Formula & Space group & Case & lab value & Method & Result \\
\hline
orthorhombic ZnBe$_2$SeS$_2$ & Cmc2$_1$, #36 & - & - & DFT-HSE06 & calculated least direct gap 4.46 eV; density 3.71 g/cm³; energy above competing phases 56 meV/atom \\
orthorhombic Be$_3$Se$_2$S & Cmc2$_1$, #36 & As substitutional on Se & - & the study of a defect (r²SCAN+rVV10, against HSE06's band edges, with one trapped carrier's self-interaction removed) & defect's formation energy in mid-gap, under the growth that favours it 0.25 eV \\
orthorhombic cesium yttrium nitride (CsY$_{30}$N$_{30}$) & Fmmm, #69 & - & - & r²SCAN+rVV10 & volume 16.7 Å³ per atom \\
tetragonal Mo$_2$FeB$_2$ (molybdenum iron boride) & P4/mbm, #127 & - & - & DFT (LDA) & net magnetic moment 0.32 μB per atom \\
GeSbO3(AsO4) & P-1 & - & - & r²SCAN+rVV10 & shear modulus 34 GPa; Young's modulus 87 GPa \\
cubic FeB$_2$ (iron diboride) & P2$_1$3, #198 & - & FeB2 (P6/mmm): volume 8.12 Å³/atom (diffraction) & DFT-r2SCAN & volume 7.9 Å³ per atom \\
triclinic copper cobalt tungsten oxide (Cu$_7$CoW$_8$O$_{32}$) & P1, #1 & - & - & DFT-r2SCAN & volume 11.0 Å³ per atom \\
tetragonal lead hafnium oxide (Pb$_2$HfO$_4$) & P4$_2$/mbc, #135 & - & - & DFT-HSE06 & formation energy -2.15 eV per atom \\